[PBEsol] trigonal MgHg₂S₂Se in No. 156: volume per atom = 25.6 Å³ per atom
[PBE+D3(BJ)] monoclinic ordered W₀.₅Mo₀.₅SSe in No. 6: volume per atom = 18.6 Å³ per atom
[PBE] Rb2NaCoF6 in Fm-3m: volume per atom = 15.8 Å³ per atom
[BLYP] cubic Zn₄SO₃ in No. 215: volume per atom = 14.6 Å³ per atom
[r²SCAN] orthorhombic CrGe₂SeS₂ in No. 71: volume per atom = 19.3 Å³ per atom
[LDA] SnSiGe2 in Cm: volume per atom = 24.2 Å³ per atom
[r²SCAN] cubic Ge₃N₄ (germanium nitride) in No. 220: volume per atom = 11.3 Å³ per atom
[PET-OMat-S (machine-learned potential)] tetragonal ThPd₂Si₂ in No. 139: volume per atom = 17.9 Å³ per atom
[rigid-ion Morse (force field)] monoclinic ordered Mg₀.₈Zn₀.₂O in No. 12: volume per atom = 9.4 Å³ per atom
[LDA] trigonal H₂P₂ZrO₆ in No. 164: volume per atom = 12.0 Å³ per atom; vs measured: volume = 12.89 Å³/atom (diffraction)
[PET-OMat-S (machine-learned potential)] hexagonal iron germanide in No. 191: volume per atom = 14.4 Å³ per atom; vs measured: FeGe (P213): volume = 12.89 Å³/atom (diffraction)
[MACE-MPA-0 (machine-learned potential)] tetragonal strontium hafnate: volume per atom = 13.9 Å³ per atom
[PBEsol] rhombohedral InGaO₃ in No. 148: volume per atom = 11.2 Å³ per atom; vs measured: InGaO3 (P63/mmc): volume = 11.42 Å³/atom (diffraction)
[MACE-MPA-0 (machine-learned potential)] hexagonal YAuSn in No. 186: volume per atom = 24.1 Å³ per atom; vs measured: volume = 22.87 Å³/atom (diffraction)
[PET-OMat-S (machine-learned potential)] tetragonal ordered Si₀.₇₅Ge₀.₂₅ in No. 115: volume per atom = 21.1 Å³ per atom
[PET-MAD-S 1.6 (machine-learned potential)] orthorhombic ordered TiSe₀.₅S₀.₅ in No. 44: volume per atom = 16.0 Å³ per atom